Calculated properties

[DFT (LDA)] ScCu4Au (F-43m): volume = 13 Å³/atom
[DFT-PBEsol] K2AgAuH6 (I4/mmm): volume = 13 Å³/atom
[MS-PBEl] Zr2N2Te (P63/mmc), +1% (0001) biaxial strain: volume = 17 Å³/atom
[mBEEF] copper germanide (Pm-3m): volume = 12 Å³/atom
[DFT-HSE06] Ag2ZnGeSe4 (I-42m): volume = 25 Å³/atom
[DFT-PBEsol] copper(II) oxide (P42/mmc), +1.2% [001] uniaxial strain: volume = 11 Å³/atom; vs experiment: unstrained CuO (C2/c): volume = 9.85 Å³/atom (diffraction)
[mBEEF] Ba10CaLa (I4/mmm), +2% (100) biaxial strain: volume = 63 Å³/atom
[EAM (force field)] TiMoCu (P4/nmm), -0.75% (100) biaxial strain: volume = 15 Å³/atom
[PET-OMat-S+D3(BJ) (machine-learned potential)] zinc sulphide (R-3m): volume = 20 Å³/atom; vs experiment: ZnS (P63mc): volume = 19.81 Å³/atom (diffraction)
[DFT (LDA)] Ni2SnSb (R-3m): volume = 17 Å³/atom
[PET-OMAD-S (machine-learned potential)] Ta2Nb3V (R-3m): volume = 17 Å³/atom
[DFT (LDA)] BN (F-43m), +2.4% uniaxial strain along [111]: volume = 6 Å³/atom; vs experiment: unstrained BN (F-43m): volume = 5.91 Å³/atom (diffraction)
[DFT-PBEsol] Mg2BC2 (I4/mmm): volume = 11 Å³/atom
[PET-MAD-S 1.6 (machine-learned potential)] omega-phase titanium, +1.5% [0001] uniaxial strain: volume = 17 Å³/atom; vs experiment: unstrained Ti (P63/mmc): volume = 17.66 Å³/atom (diffraction)
[DFT-PBEsol] indium(III) nitride (F-43m): volume = 16 Å³/atom; vs experiment: InN (P63mc): volume = 15.39 Å³/atom (diffraction)
[DFT (LDA)] ZrFeRhGa (F-43m): volume = 14 Å³/atom
[optB88-vdW] La5Ag (P4/mmm), +3% (110) biaxial strain: volume = 36 Å³/atom
[SCAN+rVV10] PbCaF4 (P4/mmm): volume = 15 Å³/atom
[DFT-PBEsol] AgCuIn2Te4 (I-4), at 1 GPa: volume = 31 Å³/atom
[DFT-PBEsol] SrMgAgZn (R3m): volume = 25 Å³/atom
[r2SCAN+rVV10] ordered Rb0.5K0.5ZnP (P-3m1): volume = 25 Å³/atom
[DFT (LDA)] Sc4NiCu3 (P4/mmm): volume = 15 Å³/atom
[MACE-MPA-0 (machine-learned potential)] BAl3Sb4 (R3m), at 1.5 GPa: volume = 26 Å³/atom
[rev-vdW-DF2+U] LaFeSi3 (Fmm2): volume = 17 Å³/atom